DFT results

compound & space group & system & method & calculated energy gap [eV] & experiment \\
\hline
δ-GaSe & P6_3mc & 2D sheet, 2L & PBE0@PBE & 3.03 & GaSe (P63mc): band gap 3.5 eV (film, 1 layer, 77 K, scanning tunnelling spectroscopy) \\